Computed values

* ZrTc2 (space group P63/mmc), (10-11) surface: r²SCAN γ_surf 2.69 J m-2
* TiNiZn2 (space group F-43m), (210) surface, no spin: r²SCAN work function 4.30 eV
* Sb3SeY4 (space group Cmmm): r²SCAN+rVV10 total magnetic moment per atom 0.00 Bohr magnetons per atom
* Si2Ti2W (space group P4/mbm): GGA-PBEsol density 7.73 g/cm^3, energy above the convex hull of competing phases -39 meV/atom, density of states at the Fermi level 0.35 per eV per atom
* IrMg3O6 (space group R-3), (11-20) surface plane: r²SCAN γ_surf 1.24 J m-2
* Ni2Pd (space group I4/mmm), (101) surface plane: r²SCAN γ_surf 1.96 J m-2
* Cd8NbP32Si16Zn7 (space group I-4): r²SCAN (remark: the magnetic order is undecided) max. atomic moment 0.47 Bohr magnetons, volume magnetization μ0M 0.01 T, E(lowest non-FM order) − E(FM) 0.0 meV per magnetic atom
* La3PdCu3 (space group Imm2): r²SCAN E_f -0.33 eV atom⁻¹
* Ca4O10Ti3 (space group Pbca): r²SCAN+rVV10 density 3.91 g/cm^3, energy above the convex hull of competing phases 8 meV/atom, atomisation energy per atom 6.54 eV atom⁻¹
* CaNb4O8 (space group Cm), (111) surface plane: r²SCAN+rVV10 γ_surf 0.94 J m-2
* fluorite zirconium dioxide: HSE computed minimum direct band gap 5.43 eV, density 6.28 g/cm^3, energy above the convex hull of competing phases 58 meV/atom; vs measured: density 5.89 g/cm³ (cubic, single crystal, synthetic gem cubic zirconia); ZrO2 (monoclinic, P21/c): smallest direct gap 5.3 eV (electron energy loss spectroscopy)
* L12 Ir3Ti, (111) surface plane: r²SCAN (remark: on (111), O next to Ti, H to Ir and Ti) Ea(H2O* dissociation, r2SCAN) 0.44 eV, r2SCAN energy of H2O fragments coadsorbed on neighboring sites -1.30 eV, DFT-r2SCAN transition-state energy for bond cleavage in H2O -0.364 eV